Simulation summary

Formula  Space group  Case  Theory  Lattice constant a [Å]  Lattice constant b [Å]  Lattice constant c [Å]  Density [g/cm³]  Mean distance to the nearest neighbour [Å]  Shortest distance from O to its first shell of neighbours [Å]  experimental value
orthorhombic tridymite (SiO₂)  C222₁  +1% (001) biaxial strain  DFT-PBE  5.085  8.991  8.408  2.076  1.631  1.625  SiO2 (C2221): a = 5.034, b = 8.755, c = 8.212 Å (diffraction, on the paper's own axes); unstrained SiO2 (α-tridymite, C2221): density = 2.26 g/cm³